Calculated properties

formula  symmetry  system  experiment  method  remark  result
Hf₃Ta₃Si₄  Amm2  under uniaxial strain of -2% in the [100] direction  -  OFR2  -  calculated band gap 0.0 eV
Ag₂Mo₂O₇  P1̄  under biaxial strain of -2% in the (100) plane  unstrained Ag2Mo2O7 (P-1): band gap = 2.63 eV (diffuse reflectance)  GW (G₀W₀@r2SCAN)  -  calculated band gap 3.6 eV
paramontroseite VO₂  Pnma  under biaxial strain of -1.6% in the (010) plane  -  r²SCAN  -  d_max from O to its first coordination shell 2.075 Å; strain perpendicular to the (010) plane 0.323 %
Hf2CoAl4  Cm  -  -  r²SCAN  -  N(E) within ~0.2 eV of E_F 0.590 states/eV per atom
GeH3F  P21/c  -  -  rVV10  -  calculated band gap 5.1 eV
Be₄CdSe₅  P3m1  -  -  SevenNet-0 (machine-learned potential)  -  volume per atom 20 Å3/atom
CdTiN₂  I4̄2d  -  -  DD-RSH-CAM  -  calculated E_g (direct) 3.935 eV
HfRuRhIn  P4̄3m  -  -  GAM  -  volume per atom 17 Å3/atom
Sc2CI2  R-3m  started as R-3m  -  r2SCAN+D3(BJ)  -  ΔH_f -1.3 eV atom⁻¹
Ti₂N₂BrI  Pmm2  same cell size and shape as Hf₂N₂BrI  -  B1WC  -  calculated band gap 0.8 eV
Na₃TaF₈  C2/c  -  -  r²SCAN  -  d_min(Ta–first shell) 1.991 Å; d_max from Ta to its first coordination shell 2.052 Å
Zn₂In₃AlO₈  R3̄m  -  -  SevenNet-l3i5+D3(BJ) (machine-learned potential)  -  bulk modulus B 157 GPa
UNI  P4/nmm  -  -  MS-B86bl  doubtful  calculated band gap 0.0 eV
ZrSe₂  P6₃mc  -  ZrSe2 (hexagonal, P-3m1): density = 5.48 g/cm³  r2SCAN+D3(BJ)  -  a 3.790 Å; unit cell dimension c 12.50 Å; ρ 5.322 g/cm3; mean nearest-neighbour distance 2.689 Å
Sn₂Si₂CGe₃  Cmm2  -  -  SCAN  -  N(E) within ~0.2 eV of E_F 0.123 states/eV per atom
Fe₂Ni  P3̄m1  -  -  HSE  -  calculated band gap 0.0 eV
Li₄SiGeS₆  Cm  under biaxial strain of +3% in the (001) plane, other dimensions fixed  -  r²SCAN  -  total energy per atom referenced to zero strain 9.127 meV/atom; average in-plane normal stress (+ tensile, − compressive) 2.459 GPa
Föppl-structure LiO  -  under uniaxial strain of -0.75% in the [11̄00] direction  -  r²SCAN  -  CBM effective mass 0.93 m₀
Ti₂Nb₂WRu₃  P4mm  -  -  GGA-PBEsol  doubtful  elastic stiffness c12 178.9 GPa
ZrSi₂  P6₂22  -  ZrSi2 (Cmcm): volume = 16.79 Å³/atom (diffraction)  r2SCAN+SOC  -  volume per atom 17 Å3/atom
Cu₃NbSeTe₃  R3m  -  -  r²SCAN  -  bulk modulus B 35 GPa
KMnCl₃  Pm3̄m  under biaxial strain of -3% in the (111) plane, other dimensions fixed  -  PBEsol+U  -  net magnetic moment μ 0.0 Bohr magnetons per atom
BaSrSbBr  R3m  -  -  r²SCAN  -  elastic stiffness c13 15.55 GPa; elastic stiffness c33 27.94 GPa; elastic stiffness c44 13.80 GPa; ν_VRH 0.268; longitudinal sound speed in the polycrystalline material 3.009 km s⁻¹; transverse sound velocity v_t of the polycrystalline aggregate 1.695 km s⁻¹
Fe₅CoPd₂Ni₂  P4/mmm  under biaxial strain of +2% in the (001) plane  -  r²SCAN  -  volume per atom 12 Å3/atom
Zr₅Se₃S  Cm  -  -  r²SCAN  -  ρ 6.141 g/cm3; mean nearest-neighbour distance 2.715 Å; a 14.68 Å; lattice parameter b 3.636 Å; unit cell dimension c 10.23 Å; angle β between the conventional lattice vectors a and c 134.1 degrees
GeSi₅  C222  under biaxial strain of +1.5% in the (001) plane  -  GGA-PBEsol  -  volume per atom 21 Å3/atom
V₂Cu₃Pd₃  Fmmm  -  -  GGA-PBEsol  -  longitudinal sound speed in the polycrystalline material 5.264 km s⁻¹; transverse sound velocity v_t of the polycrystalline aggregate 2.579 km s⁻¹; Debye characteristic temperature from elastic data 363.9 K
TiGe₂O₆  P3̄1m  -  -  TPSS  -  volume per atom 10 Å3/atom
W2GaC  R-3m  -  -  SevenNet-0 (machine-learned potential)  doubtful: it relaxed to a cell whose proportions differ from the given one's by over 8%  Voigt–Reuss–Hill shear modulus 62.51 GPa; Young's modulus (Voigt–Reuss–Hill average) 172.7 GPa; elastic stiffness c11 323.3 GPa; elastic stiffness c12 169.3 GPa; elastic stiffness c13 209.5 GPa; elastic stiffness c33 397.8 GPa
Ca₂IrNi₃P₄  P4̄m2  -  -  PBEsol+DMFT  -  largest long-lived d-shell local moment in the paramagnetic state 0.149 μ_B; max. instantaneous d moment 0.997 μ_B; m*/m_band 1.165
Ta₂Pt₂AlIn  P4̄m2  -  -  HISS  doubtful  CBM effective mass 0.47 m₀
BiAlO₃  P2₁/m  -  -  MACE-MPA-0 (machine-learned potential)  -  bulk modulus B 74 GPa